PET-OMAD-S+D3(BJ) (machine-learned potential) predicts that SrB2S4 in Cccm has a lowest optical phonon frequency at Γ (imaginary shown as negative) of 48.83 cm^-1, an average lattice thermal conductivity at room temperature of 7.265 W/m·K and a mean κ_lat of the monoisotopic crystal at room temperature of 7.484 W/m·K. HSE06+D3(BJ) gives ZrTaSnS6 in P3m1, no. 156 a lowest optical phonon frequency at Γ (imaginary shown as negative) of 29.41 cm^-1. DFT-HSE06 predicts that Cu3InC in Pm-3m has a lowest optical phonon frequency at Γ (imaginary shown as negative) of 75.37 cm^-1. DFT-r2SCAN gives PbHgSTe in Cm, no. 8 a lowest optical phonon frequency at Γ (imaginary shown as negative) of -65.89 cm^-1. MACE-MPA-0 (machine-learned potential) gives CdHgSeTe in Pm (-0.8% uniaxial strain along [001]) a lowest optical phonon frequency at Γ (imaginary shown as negative) of 21.70 cm^-1. DFT-r2SCAN gives δ′-NbN in P63/mmc (+1.5% uniaxial strain along [1-100], other dimensions held) a lowest optical phonon frequency at Γ (imaginary shown as negative) of 164.3 cm^-1. DFT-r2SCAN gives ordered Sn0.5Ge0.5 in P3m1, no. 156 (pressure: 1.5 GPa) a lowest optical phonon frequency at Γ (imaginary shown as negative) of 36.22 cm^-1. MACE-MPA-0 (machine-learned potential) gives ordered Sr0.5Ca0.5AuGa in P-3m1, no. 164 a lowest optical phonon frequency at Γ (imaginary shown as negative) of 48.44 cm^-1. PET-OMat-S (machine-learned potential) gives Fe5Li in P4/mmm a lowest optical phonon frequency at Γ (imaginary shown as negative) of 59.25 cm^-1. DFT-r2SCAN predicts that CrC in Fm-3m (+1.6% biaxial strain in the (110) plane, other dimensions held) has a lowest optical phonon frequency at Γ (imaginary shown as negative) of 376.4 cm^-1. DFT-PBEsol gives alpha-Ga2O3 in R-3c (+3% uniaxial strain along [1-100]) a lowest optical phonon frequency at Γ (imaginary shown as negative) of 146.1 cm^-1, a direction-averaged optical dielectric constant of 4.505 and a directionally averaged long-wavelength refractive index of 2.122. Experiment gives Ga2O3 (R-3c) a refractive index of 2.01 (film, 269 nm, at 633 nm, spectroscopic ellipsometry). Experiment gives unstrained Ga2O3 (α, corundum, R-3c) an electronic permittivity of 3.69. DFT-HSE06 gives MgCdSnS3 in P3m1, no. 156 a lowest optical phonon frequency at Γ (imaginary shown as negative) of 55.99 cm^-1. DFT-r2SCAN predicts that YGa4AlN6 in P3m1, no. 156 has a lowest optical phonon frequency at Γ (imaginary shown as negative) of 34.38 cm^-1, a direction-averaged optical dielectric constant of 5.681, a directionally averaged long-wavelength refractive index of 2.384 and a signed birefringence (n_ε − n_ω) of -0.071. PET-OMat-S (machine-learned potential) gives Ti2Sn in P63/mmc, no. 194 a lowest optical phonon frequency at Γ (imaginary shown as negative) of 48.38 cm^-1. PET-MAD-S 1.6 (machine-learned potential) predicts that Te3SeO8 in C2, no. 5 has a lowest optical phonon frequency at Γ (imaginary shown as negative) of 46.21 cm^-1. rVV10 gives ordered LiAlSe0.5Te1.5 in P3m1, no. 156 (in the unit cell of In2Al2SeTe3) a lowest optical phonon frequency at Γ (imaginary shown as negative) of -91.66 cm^-1. DFT-PBEsol predicts that TiSi2O6 in P-31m has a lowest optical phonon frequency at Γ (imaginary shown as negative) of 274.5 cm^-1, a direction-averaged optical dielectric constant of 5.340, a directionally averaged long-wavelength refractive index of 2.311 and a signed birefringence (n_ε − n_ω) of 0.208. DFT-r2SCAN gives Sc4PdAg in Cmmm, no. 65 a lowest optical phonon frequency at Γ (imaginary shown as negative) of 35.33 cm^-1. DFT-HSE06 predicts that SrGaAlS4 in P4/nbm, no. 125 has a lowest optical phonon frequency at Γ (imaginary shown as negative) of 57.90 cm^-1. DFT-PBEsol gives Cu2InBS4 in I-4, no. 82 a lowest optical phonon frequency at Γ (imaginary shown as negative) of 75.90 cm^-1, an average lattice thermal conductivity at room temperature of 4.865 W/m·K, a lattice thermal conductivity perpendicular to the c axis at room temperature of 4.867 W/m·K, a κ_L along the c axis at room temperature of 4.863 W/m·K and a mean κ_lat of the monoisotopic crystal at room temperature of 4.907 W/m·K. DFT-PBEsol gives MgZrO3 in Imma, no. 74 a lowest optical phonon frequency at Γ (imaginary shown as negative) of -51.67 cm^-1. DFT-HSE06 predicts that CaTi2N3 in Immm has a lowest optical phonon frequency at Γ (imaginary shown as negative) of 144.3 cm^-1. PET-OMat-S (machine-learned potential) gives ordered SnS0.25Se0.25Te0.5 in R-3m, no. 166 (pressure: 3 GPa) a lowest optical phonon frequency at Γ (imaginary shown as negative) of 41.34 cm^-1. DFT-PBEsol predicts that L12 FePd3 in Pm-3m, no. 221 (biaxial ε_∥ = +4.5%, (110) plane) has a lowest optical phonon frequency at Γ (imaginary shown as negative) of 97.53 cm^-1.